Simulation summary

According to r2SCAN+DMFT at 600 K with a fixed double counting, VPd4Cu3 [Im-3m, cubic] (double counting: fixed, bands: r2scan, kelvin: 600) has a smaller of the magnetic-ion shares of the valence and conduction band edge states in DMFT, taken as 0 when no gap exists or a wide band sets it of 0.00 %.

At the a learned potential, on a structure that the potential relaxed and DFT didn't level, Y2AlO6H3 [P2_1, monoclinic] shows an equilibrium volume V_0 from ML force field relaxation only (no DFT relaxation) of 9.73 Å³/atom, a ΔE_f with both energy and relaxation from an ML potential instead of DFT of -2.722 eV/atom and a MLIP energy above competing phases (MLIP-relaxed structure, no DFT relaxation) of 140 meV/atom.

According to r2SCAN, Mn5P2Te2 [P-3m1, trigonal] has a shear modulus G of 31 GPa and an E of 79 GPa.

According to r2SCAN+U+rVV10, CoHfSnO6 [P321] has a formation energy of -2.2 eV/atom.

At the r2SCAN level, the (001) surface of Fe2GeO5 [Pbam] (remark: may be polar) shows a specific surface energy of 0.6 J/m2.

According to AFQMC on cohesion (with the RPA's size correction), Al2SiTe [I-42d, tetragonal] has an E_coh (AFQMC) of 3.79 eV/atom and a correlation fraction of the cohesive energy (E_coh^corr/E_coh) of 39 %.

Experiment gives RbF (NaCl structure, Fm-3m) a cohesive energy of 3.54 eV per atom. Experiment gives RbF (rock salt, Fm-3m) a density of 3.843 g/cm³ (300 K, X-ray density). According to r2SCAN, RbF [Cmcm] has a calculated density of 4.35 g/cm³, a decomposition energy (negative if stable) of 55 meV/atom and a cohesion energy of 3.63 eV/atom.

According to r2SCAN, TaNbOs6Ir2 [C2, monoclinic] has a total magnetic moment per atom of 0.0 μB per atom.

According to r2SCAN+U+rVV10, NiPd2F6 [P2_1/c, monoclinic] has a total magnetic moment per atom of 0.0 μB per atom.

According to r2SCAN+rVV10, CuFe2SnC2O4F12 [C2/c, monoclinic] has a shear modulus G of 25 GPa and an E of 65 GPa.

In the lab, InAs (F-43m) shows a surface energy of 0.43 J/m² (single crystal, (110) face, indentation). At the r2SCAN+rVV10 level, the (311) surface of InAs shows a specific surface energy of 0.8 J/m2.

According to HSE06, Mg4CoFe10O20 [I4_1/a, tetragonal] has a calculated density of 4.57 g/cm³ and a decomposition energy (negative if stable) of 38 meV/atom.

As measured, KFeO2 (Pbca) has a formation enthalpy of -691 kJ/mol (298 K, thermochemical tables). According to r2SCAN, KFeO2 [Cc, monoclinic] has a formation energy of -1.8 eV/atom.

At the r2SCAN level, Mn2Au3Si [P2_1/m, monoclinic] shows a max. atomic moment of 4.24 Bohr magnetons, a saturation magnetic polarisation J_s of 0.00 T, a magnitude of the spin polarization at the Fermi level of 5 % and an energy of the lowest non-ferromagnetic order relative to the ferromagnetic state of -88 meV per magnetic atom.

According to r2SCAN, Pt2SiAs [P2_1/m, monoclinic] has an average volume per atom of 17 Å³/atom.

According to r2SCAN+rVV10, RhVS4 [P4_122, tetragonal] (remark: the magnetic order is undecided) has a total magnetic moment per atom of 0.0 μB per atom.

At the r2SCAN+U level, Mg6Mo2O9 [P-31m, trigonal] shows a max. atomic moment of 1.72 Bohr magnetons, a saturation magnetic polarisation J_s of 0.00 T and an energy of the lowest non-ferromagnetic order relative to the ferromagnetic state of -334 meV per magnetic atom.

According to r2SCAN, In2WO6 [Pbcn, orthorhombic] (without spin polarization) has a calculated density of 7.75 g/cm³ and a cohesion energy of 5.37 eV/atom.

At the LDA level, Sc2Rh5AlB2 [P4/mbm, tetragonal] (compare: elements) shows a calculated E_g (LDA) of 0.00 eV.

According to HSE06, Li3LaAs2 [P-3m1, trigonal] has a calculated E_gap of 0.8 eV.

According to r2SCAN, Hf3MoN6 [P2_1/c, monoclinic] has a formation energy of -1.3 eV/atom.

At the r2SCAN level, BaInAlSi [I4_1, tetragonal] shows a formation energy of -0.4 eV/atom.

At the r2SCAN level, Ga8Si [P2221] shows a calculated density of 5.33 g/cm³, a decomposition energy (negative if stable) of 62 meV/atom, a cohesion energy of 2.98 eV/atom and a total DOS at the Fermi energy of 0.27 per eV per atom.

According to r2SCAN, AlPO4 [I-4, tetragonal] has a total magnetic moment per atom of 0.0 μB per atom.